Simulation summary

[GGA-PBE] Ta2NbN3 (P-6m2, no. 187), neutral Nb_Ta, 24-atom supercell, referenced to the pure elements: energy of formation = -0.06 eV
[GGA-PBE] Al3N2As (Cm), Te substituting for As, 1 in 5: electronic DOS in a window of about ±0.4 eV centered on the Fermi energy = 0.120 states/eV per atom
[SevenNet-0 (machine-learned potential)] marcasite-type RuAs2 (Pnnm), neutral As vacancy, 24-atom cell, Ru-rich: energy of formation = 1.33 eV
[revTPSS] cubic CsO4Cl (F-43m, no. 216), (001) facet, 16.2-Å-thick slab: conduction band minimum below the vacuum level = 1.10 eV
[WC] rock salt titanium carbide (Fm-3m, no. 225), (001) facet, 10.7-Å-thick slab: work function = 4.65 eV; vs experimental value: work function = 3.8 eV ((001) face, experiment quoted from Oshima et al.)
[DFT-LDA] Bi2Sb2SeS3Te2 (Pm): calculated energy band gap = 0.44 eV
[GGA-PBEsol] wurtzite magnesium telluride (P63mc, no. 186), (10-10) facet, 4.0-Å-thick slab: valence band maximum below the vacuum level = 5.84 eV
[GGA-PBE] w-aluminum nitride, neutral v_N, 48-atom simulation cell: calculated maximum bandgap in the neighbourhood of the Fermi energy = 2.862 eV, calculated highest occupied to lowest unoccupied eigenvalue gap = 0.243 eV; vs experimental value: undoped AlN (2H, P63mc): band gap = 6.2 eV (direct)
[PBE+D3(BJ)] hcp magnesium, (10-10) facet, 22.0-Å-thick slab: work function = 3.72 eV; vs experimental value: Mg (P63/mmc): work function = 3.68 eV (polycrystal, photoelectric)
[PBE+D3(BJ)] ordered Zr0.5Ti0.5NCl (P2/m, no. 10), 2D sheet, number of layers: 2: cleavage energy = 0.30 J m-2
[PET-OMAD-S (machine-learned potential)] scandium tantalate (Pnc2, no. 30), La_Sc, 1 of 4 replaced: substitution energy = 3.04 eV
[GGA-PBEsol] TiV2NbO8 (Pmmm): cell volume per atom = 10.4 Å³ per atom
[GGA-PBE] HgTeWO6 (P-421m, no. 113): a-axis length = 5.360 Å, c = 9.545 Å
[r²SCAN] TaSn2S3Se3, Te_S (site 1 of 3) in a sheet, 1 of 9 replaced: substitution energy = 0.79 eV
[GGA-PBEsol] ordered Hf0.5Ti0.5Si (P21/m, no. 11), (010) facet, 5.6-Å-thick slab (remark: doubtful: it includes the strain energy of another functional's geometry): specific surface energy = 2.09 J m-2
[r²SCAN] Ge3Si2C (Imm2, no. 44), (100) facet, 3.6-Å-thick slab: specific surface energy = 0.90 J m-2
[r²SCAN] α-tungsten trioxide (P4/nmm, no. 129): cell volume per atom = 14.0 Å³ per atom; vs experimental value: volume = 13.83 Å³/atom (diffraction)
[GGA-PBE] Zr2TiN3 (I4/mmm, no. 139), (001) facet, 20.3-Å-thick slab: electronic DOS in a window of about ±0.2 eV centered on the Fermi energy = 0.363 states/eV per atom
[SCAN] PbBrI (P3m1) (remark: doubtful: it includes the strain energy of another functional's geometry): ΔEf = -0.97 eV/atom
[GGA-PBEsol] B-tantalum pentoxide, neutral O_i, 28-atom simulation cell: calculated maximum bandgap in the neighbourhood of the Fermi energy = 2.826 eV, calculated highest occupied to lowest unoccupied eigenvalue gap = 2.826 eV; vs experimental value: undoped Ta2O5 (phase not stated): band gap = 4.0 eV (approximate)
[GGA-PBE] YScAl2N4 (Cmmm, no. 65): effective mass of electrons = 0.25 mₑ
[PET-MAD-S 1.6 (machine-learned potential)] KRbZrF6 (P-3m1, no. 164): bulk modulus B0 = 30 GPa
[r²SCAN] Cs2SnBrI5 (I4mm, no. 107), Nb_Sn, 1 of 4 replaced: net spin magnetic moment per cell = 0.973 μB, largest local magnetic moment (spin contribution) = 0.651 μB
[PET-OMat-S (machine-learned potential)] zirconium diphosphide (Pnma, no. 62), vanadium substituting for Zr, 1 of 8 replaced: substitution energy = 2.07 eV